DFT results

| Compound | Space group | Case | Functional | Calculated Eg [eV] | observed |
|---|---|---|---|---|---|
| α-quartz O2Si | P3_121 | - | DFT (PBE) | 5.74 | band gap = 9.0 eV (quartz, approximate) |
| SbScSeTe2 | - | sheet | HSE06 hybrid DFT | 1.67 | - |
| AlIn3N4 | P-43m | - | DFT (PBEsol) | 0.37 | - |
| cubic AlCs3F6 | - | ε = +1% along [110], all other strain components zero | DFT (PBEsol) | 6.42 | - |
| Rb4SnO4 | P-1 | +3% uniaxial strain along [100], other dimensions held | WC | 2.20 | - |
| BrOY | - | sheet, lattice parameters set to SbOBr values | HSE06 hybrid DFT | 6.10 | - |
| MgZn3S3Se | R3m | - | DFT-LDA | 1.47 | - |
| MgSe2 | P6_3/mmc | - | WC | 0.00 | - |
| InGaAlSb3 | P3m1 | +2.25% uniaxial strain along [1-100] | DFT-LDA | 0.00 | - |
| Cd2Te3Zn | Imm2 | (010) in-plane biaxial strain of -3% | HSE06@PBE | 1.53 | - |
| Ge2O6Ti | C2 | (010) in-plane biaxial strain of -3% | DFT (PBE) | 4.04 | - |
| AgHgPd2 | C2/m | - | DFT (PBE) | 0.00 | - |
| CdInGaSe4 | I-4 | -4.5% biaxial strain in the (110) plane | DFT (PBEsol) | 0.77 | - |
| Ga3Se2Te | Cm | (001) in-plane biaxial strain of -1.2% | PBE+D3(BJ) | 0.54 | - |
| MgZnO2 | P3m1 | +2.4% biaxial strain in the (0001) plane | DFT-LDA | 1.63 | MgZnO2 (alloy, P63mc): band gap = 4.5 eV (film) |
| Al3O6Y | C2/m | - | DFT (PBEsol) | 4.27 | - |
| rutile GeO2 | - | at a pressure of 10 GPa | DFT (PBE) | 2.10 | GeO2 (rutile, P42/mnm) at ambient pressure: band gap = 4.68 eV |
| K2NbO6Ta | Fm-3m | - | r2SCAN meta-GGA | 2.24 | KTa0.5Nb0.5O3 (alloy): band gap = 3.6 eV |
| GeSe | - | sheet | DFT-LDA | 0.85 | - |
| HfZr3O8 | Amm2 | +3% biaxial strain in the (010) plane | PBE0@PBE | 6.83 | - |
| Cd3SSe2 | P3m1 | - | HSE06@PBE | 1.34 | - |
| AgIn | P4/mmm | initial space group Cmmm | PBEsol+SOC | 0.00 | - |
| niningerite (MgS) | - | (001) in-plane biaxial strain of -2% | GW (G₀W₀@PBEsol) | 4.15 | - |
| SSeSn | - | sheet | LDA (VWN) | 0.73 | - |
| Ge7C | P3m1 | +1.6% biaxial strain in the (0001) plane, other dimensions held | revTPSS | 0.00 | - |
| AlLaO3 | P3m1 | - | DFT (PBEsol) | 2.31 | AlLaO3 (perovskite): band gap = 5.6 eV (d-state bandgap) |
| NaPSr | P-62m | (0001) in-plane biaxial strain of -1% | GLLB-SC | 3.10 | - |
| S2Sn | Fd-3m | - | HSE06@PBE | 2.02 | S2Sn (P-3m1): band gap = 2.17 eV |
| BiSbTe3 | - | sheet | HSE06@PBE | 1.25 | - |
| Mg3O4Zn | P-43m | - | DFT (PBEsol) | 2.57 | - |
| HfO6Sn2Zr | R3m | - | GW (G₀W₀@PBE) | 3.57 | - |
| PSbScV | P6_3mc | at a pressure of 15 GPa | DFT (PBE) | 0.00 | - |